Within r²SCAN, In2GaAlSb4 (#115) (remark: without LO-TO splitting) is found to have a highest zone-center phonon of 316 cm-1.
Within r²SCAN, CrGe2 (#139) (keeping the CrSi2 lattice) (remark: without LO-TO splitting) is found to have a highest zone-center phonon of 363 cm-1.
In2Al4N3P3 (P3m1) was studied in MACE-MPA-0 (machine-learned potential) (remark: without LO-TO splitting), where its highest zone-center phonon equals 672 cm-1.
ordered YP0.25Sb0.75 (#65) was studied in PET-OMat-S (machine-learned potential) (remark: without LO-TO splitting), where its highest zone-center phonon equals 221 cm-1.
Within r²SCAN, omega-elemental iron (remark: without LO-TO splitting) is found to have a highest zone-center phonon of 277 cm-1.
CsCl-type cobalt monosilicide (#221) was studied in r²SCAN (remark: without LO-TO splitting), where its highest zone-center phonon equals 291 cm-1. Experiment gives CoSi (P213) a highest zone-centre phonon of 420 cm⁻¹ (single crystal, infrared reflectivity).
Within PET-MAD-S 1.6 (machine-learned potential), Sr2MgSb2 (#36) (ε_[001] = -2.4%, uniaxial) (remark: without LO-TO splitting) is found to have a highest zone-center phonon of 253 cm-1.
Within PBEsol, La2Rh2Ag (#10) (+2.4% biaxial strain parallel to (001), zero out-of-plane strain) (remark: doubtful: it relaxed to a cell whose proportions differ from the given one's by over 8%; without LO-TO splitting) is found to have a highest zone-center phonon of 160 cm-1.
Within PBEsol, BaLa2ZrO6 (#146) (remark: without LO-TO splitting) is found to have a highest zone-center phonon of 591 cm-1.
In2Al3P4As (#160) was studied in r²SCAN (remark: without LO-TO splitting), where its highest zone-center phonon equals 445 cm-1.
Within HSE12s, LuRuSn (#129) (remark: without LO-TO splitting) is found to have a highest zone-center phonon of 229 cm-1.
Within PBEsol, TlZnRhI6 (#149) (remark: without LO-TO splitting) is found to have a highest zone-center phonon of 208 cm-1.
CoAuNi (I4mm) was studied in HSE06 (remark: doubtful: the cell isn't fully relaxed; without LO-TO splitting), where its highest zone-center phonon equals 223 cm-1.
ZrPd2Ga (#225) was studied in HSE12 (remark: without LO-TO splitting), where its highest zone-center phonon equals 184 cm-1.
PtSe (R3m) (+3% biaxial strain in the (0001) plane) was studied in r²SCAN (remark: without LO-TO splitting), where its highest zone-center phonon equals 213 cm-1.
Within PET-OMAD-S (machine-learned potential), BaZnAgGe2 (#119) (remark: without LO-TO splitting) is found to have a highest zone-center phonon of 208 cm-1.
Within HSE06, GdSbO4 (#13) (remark: without LO-TO splitting) is found to have a highest zone-center phonon of 751 cm-1.
L12 CoPt3 (under biaxial strain of -1.5% in the (001) plane) was studied in PET-OMat-S (machine-learned potential) (remark: without LO-TO splitting), where its highest zone-center phonon equals 198 cm-1.
AlB2 (aluminium diboride) (#191) (ε_[0001] = -0.5%, uniaxial) was studied in MACE-MPA-0 (machine-learned potential) (remark: without LO-TO splitting), where its highest zone-center phonon equals 635 cm-1. As measured, unstrained AlB2 (hexagonal AlB2-type, P6/mmm) has a highest zone-centre phonon of 980 cm⁻¹ (Raman scattering).
γ-trisilicon tetranitride (#227) (under biaxial strain of +1% in the (111) plane) was studied in MACE-MPA-0 (machine-learned potential) (remark: without LO-TO splitting), where its highest zone-center phonon equals 919 cm-1. Experiment gives unstrained Si3N4 (beta, P63/m) a highest zone-centre phonon of 1045 cm⁻¹ (ceramic, 300 K, micro-Raman).
InB2As2Sb (#44) was studied in PBEsol (remark: without LO-TO splitting), where its highest zone-center phonon equals 664 cm-1.
CoAgSn4 (P4/mmm) (on the lattice of CoCuSn4) was studied in MACE-MPA-0 (machine-learned potential) (remark: without LO-TO splitting), where its highest zone-center phonon equals 194 cm-1.
Within optB88-vdW, AuI (aurous iodide) (#12) (remark: without LO-TO splitting) is found to have a highest zone-center phonon of 167 cm-1.
Within HSE06, Cd2PbS2Te (#119) (keeping the Cd2HgS2Te lattice) (remark: without LO-TO splitting) is found to have a highest zone-center phonon of 278 cm-1.